Computed values

1. RbK2Cu3As2 [R-3m], Bi substituting for As, 1 in 8: r2SCAN meta-GGA unit-cell parameter a 5.854 Å, unit-cell edge length c 20.84 Å, ⟨d⟩ from the doped site to its 3 NNs 2.577 Å, relative variation of the volume per atom 2.928 %
2. V₅S₄ [I4/m, #87]: r2SCAN meta-GGA unit-cell parameter a 8.929 Å, unit-cell edge length c 3.168 Å; vs measured: a = 8.988, c = 3.224 Å (diffraction)